Calculated properties

Formula	Symmetry	measured	Functional	Cell volume per atom [Å3/atom]
MgLu2Se4	P2/m, #10	-	r2SCAN+rVV10	24.5
lanthanum fluoride	Pmmn, #59	LaF3 (P-3c1): volume 13.69 Å³/atom (diffraction)	r²SCAN	12.7
vanadium dioxyfluoride	Cc, #9	-	GGA-PBEsol	12.6
ordered K0.5Na0.5NbO3	Cm, #8	-	r²SCAN	12.7
sodium hexafluoroplatinate	P321, #150	-	r²SCAN	14.2
Tl2YCa	Fm-3m, #225	-	GGA-PBE	28.4
Pd2YNa	Fm-3m, #225	-	r²SCAN	19.7
BeMnTi2	Fm-3m, #225	-	r²SCAN	12.9
AgLi5Si2	P-4m2, #115	-	r²SCAN	14.4
VCoO4	R-3, #148	-	r2SCAN+U	12.0
NbI2Cl3	P21	-	r2SCAN+rVV10	34.3
KH4ClF4	I41/a, #88	-	r2SCAN+rVV10	14.9
zirconium nitride bromide	Pmmn, #59	volume 21.37 Å³/atom (diffraction)	rev-vdW-DF2	21.6
CaNb2S4	Pbcm	-	r²SCAN	19.9
Ta2O3Cl4	Pnma, #62	-	r²SCAN	23.8
Lu2SiO4CN2	Pnma, #62	-	r²SCAN	13.9
cadmium antimonide	Pbca, #61	volume 28.46 Å³/atom (diffraction)	r2SCAN+rVV10	28.8
WCa2O5	Pna21, #33	-	r²SCAN	12.7
CaGeH	Cmcm, #63	-	r²SCAN	17.4
antimony thiophosphate	C2221, #20	SbPS4 (P-1): volume 25.58 Å³/atom (293 K, diffraction)	HSE06+D3	24.1
CeCo2Be2B4	Immm	-	GGA-PBE	9.7
GaCdPd2	P4/mmm, #123	-	r²SCAN	15.7
CdNa2Cl4	Pbam, #55	-	r2SCAN+rVV10	23.0
CuNi3O4	I4/mmm	-	r²SCAN	9.1